First-principles data

| formula | space group | system | theory | remark | result | measured |
|---|---|---|---|---|---|---|
| MnFe$_{3}$ | R$\bar{3}$m, #166 | - | r2SCAN | - | computed energy gap 0.00 eV | - |
| ScTaMnCo | P4mm, #99 | - | PET-OMat-S (machine-learned potential) | - | E$_{f}$ -0.23 eV per atom | - |
| HfZrO$_{4}$ | I4$_{1}$/a, #88 | - | HSE06@PBE | - | computed energy gap 6.27 eV | - |
| BaSrTi2O6 | P4/mmm | - | PBEsol | - | m$_{e}$* 0.56 m0 | - |
| NbPbS2 | P63/mmc | - | PBE | - | Hill shear modulus 26.42 GPa; Young's modulus (Voigt–Reuss–Hill average) 70.55 GPa; elastic stiffness coefficient c$_{11}$ 144.9 GPa; elastic stiffness coefficient c$_{12}$ 47.61 GPa; elastic stiffness coefficient c$_{13}$ 21.56 GPa; elastic stiffness coefficient c$_{33}$ 170.2 GPa | - |
| TaSe2 | - | sheet, +2% uniaxial strain in its plane, at right angles to a shortest lattice vector | PBEsol | without LO-TO splitting | top zone-centre optical mode 256 cm-1 | - |
| InGaSSe | P3m1 | +3.6% biaxial strain in the (0001) plane | r²SCAN+D4 | - | total energy per atom referenced to zero strain 20.64 meV per atom; mean in-plane stress σ$_{∥}$ (positive = tensile) 3.390 GPa | - |
| MgSnAs2 | R3m | -1.5% uniaxial strain along [0001] | PBEsol | - | total energy per atom referenced to zero strain 1.064 meV per atom; uniaxial stress σ (positive in tension) -0.819 GPa | - |
| TiSiO$_{4}$ | Cmmm, #65 | -0.5% biaxial strain parallel to (001) | PET-OMat-S (machine-learned potential) | without LO-TO splitting | top zone-centre optical mode 839 cm-1 | - |
| rhombohedral BaTiO$_{3}$ | R3m, #160 | -1.2% biaxial strain parallel to (0001) | LDA | - | m$_{e}$* 0.67 m0 | unstrained BaTiO3 (P4mm): electron mass 6.5 m_e |
| Mg$_{2}$ZnO$_{3}$ | P$\bar{3}$m1, #164 | ε_[0001] = -1%, uniaxial | HSE06 | - | computed minimum vertical band gap 5.133 eV | - |
| wurtzite CdS | P6$_{3}$mc, #186 | - | PBE | - | hole eff. mass (directional harmonic avg.) 0.327 m0; Hill shear modulus 17.08 GPa; Young's modulus (Voigt–Reuss–Hill average) 46.31 GPa; elastic stiffness coefficient c$_{11}$ 77.66 GPa; elastic stiffness coefficient c$_{12}$ 44.55 GPa | hole mass 0.8 m_e (300 K), shear modulus 15 GPa (hexagonal, 293 K, polycrystal average from single-crystal data), Young's modulus 42 GPa (hexagonal, polycrystal, 293 K), C11 90.7 GPa, C12 53.2 GPa (hexagonal, single crystal, constant electric field) |
| Sr$_{2}$TiRuO$_{6}$ | I4/m, #87 | - | MACE-MPA-0 (machine-learned potential) | - | V/N 12.5 A^3/atom | - |
| SnGeN2 | Ima2 | +1.5% biaxial strain in the (001) plane | HSE06@PBE | - | computed energy gap 1.21 eV | - |
| CsLuS$_{2}$O$_{8}$ | C2/m, #12 | +1.5% biaxial strain parallel to (100) | PBE | - | maximum first-shell bond length around cesium 3.700 Å; (100) out-of-plane strain -0.793 % | - |
| GeOS | P4/nmm, #129 | - | LDA | - | V/N 13.0 A^3/atom | - |
| MnP-type NiSi | Pnma, #62 | at a pressure of 8 GPa | PBEsol | - | V/N 11.3 A^3/atom | NiSi (Pnma) at ambient pressure: volume 12.09 Å³/atom (diffraction) |
| CuGaSn$_{2}$O$_{6}$ | R3, #146 | - | SevenNet-0 (machine-learned potential) | - | E$_{f}$ -1.41 eV per atom | - |
| TiSi$_{3}$O$_{8}$ | Immm, #71 | with the lattice vectors of SnSi$_{3}$O$_{8}$ | PBEsol | - | computed minimum vertical band gap 1.524 eV | - |
| lithium niobate-type ZnGeO$_{3}$ | - | -2% biaxial strain parallel to (10$\bar{1}$0) | HSE06@PBE | - | computed energy gap 3.33 eV | - |
| 2H-CuInO2 | P63/mmc | - | vdW-DF2 | - | bulk modulus B$_{0}$ 100 GPa | - |
| TiCuAs | P6$_{3}$/mmc, #194 | - | PBE | - | crystal density 6.788 g cm⁻³; mean distance to the closest neighbouring atom 2.467 Å; cell parameter a 3.953 Å; lattice parameter c 6.736 Å; average nearest-neighbor distance at the 11-coordinate As site 2.782 Å | - |
| Ge$_{3}$Si$_{7}$ | R3m, #160 | +1.6% biaxial strain parallel to (010) | PBE | - | m$_{e}$* 0.29 m0 | - |
| Ta5C2N3 | R-3m | at 8 GPa | PET-OMat-S (machine-learned potential) | - | V/N 10.8 A^3/atom | - |